Simulation summary

BHS [R-3] was studied in DFT-r2SCAN, where its magnetization M equals 0.00 μB/atom.

LaGaSb2 (lanthanum gallium antimonide) [C2221] was studied in DFT-r2SCAN, where its heat of formation equals -0.82 eV/atom.

V6Ge2C [C2/m] was studied in DFT-r2SCAN, where its average volume per atom equals 12.7 Å3/atom.

calcite LuBO3 [R-3c] was studied in DFT-r2SCAN, where its bulk elastic modulus equals 160 GPa.

Within r2SCAN+rVV10, yttrium sesquitelluride [R-3m] (NSP calculation) is found to have a heat of formation of -1.61 eV/atom.

Within r2SCAN+rVV10, Cu2GaTe3 (copper gallium telluride) [Imm2] is found to have a heat of formation of -0.24 eV/atom.

MgInGaTe4 (magnesium indium gallium telluride) [R3m] was studied in DFT-r2SCAN, where its heat of formation equals -0.59 eV/atom.

Within DD-r2SCANH, calcium peroxide [Pa-3] is found to have a computed band-gap energy of 7.76 eV.

Al6C3N2 [R-3m] was studied in DFT-r2SCAN, where its magnetization M equals 0.00 μB/atom.

Within DFT-HSE06, AgBiP2S6 [R3] is found to have a computed smallest valence-to-conduction band separation at the same k-point of 2.96 eV. As measured, AgBiP2S6 (P-1) has a band gap of 1.7 eV (powder, 295 K, diffuse reflectance).

Within DFT-PBEsol, PmAu4Zn2 intermetallic [I4/mmm] is found to have an average volume per atom of 18.0 Å3/atom.

KBaFe4O8 [R3] was studied in DFT-r2SCAN, where its average volume per atom equals 14.9 Å3/atom.

TiMnCo3Sn2 [R3m] was studied in DFT-r2SCAN, where its magnetization M equals 0.00 μB/atom.

Within DFT-PBE, Lu3O4I [Cmcm] is found to have a heat of formation of -3.15 eV/atom.

ThCr2Si2-type BaRh2As2 [I4/mmm] was studied in DFT-r2SCAN, where its bulk elastic modulus equals 82 GPa.

Within r2SCAN+rVV10, lithium indium chloride [C2] is found to have a magnetization M of 0.00 μB/atom.

Within r2SCAN+rVV10, Na2Ti2TeO8 [C2/m] is found to have a computed smallest valence-to-conduction band separation at the same k-point of 3.32 eV.

Within DFT-PBE, thallium hafnium bromide [P21/c] (NSP calculation) is found to have an average volume per atom of 37.2 Å3/atom.

Y6OsI10 (yttrium osmium iodide) [P-1] was studied in DFT-HSE06, where its computed band-gap energy equals 0.68 eV.

Li47N11Te7 [P1] was studied in DFT-HSE06, where its computed smallest valence-to-conduction band separation at the same k-point equals 3.18 eV and its computed band gap with SOC equals 3.10 eV.

SrCo2O3 (strontium cobalt oxide) [Cmcm] was studied in r2SCAN+U, where its maximum atomic magnetic moment μ_max equals 2.59 Bohr magnetons, its μ_0M_s equals 0.00 T and its min(E_non-FM) − E_FM equals -20.6 meV per magnetic atom.

Within DFT-r2SCAN, Heusler GdPd2In is found to have a density of 10.27 g/cm^3, an E_hull (compound itself excluded from the hull) of 31 meV/atom and an atomization energy per atom of 4.46 eV/atom.

double perovskite Sr2CrRuO6 [Fm-3m] (transition: Curie) was studied in r2SCAN linear response, where its linear-response Curie–Weiss temperature Θ_CW equals -901 K and its magnon band width W_mag (linear-response method) equals 173 meV.

Hg2Mn3O8 [C2/m] was studied in r2SCAN+U, where its maximum atomic magnetic moment μ_max equals 2.68 Bohr magnetons, its μ_0M_s equals 0.00 T and its min(E_non-FM) − E_FM equals -1 meV per magnetic atom.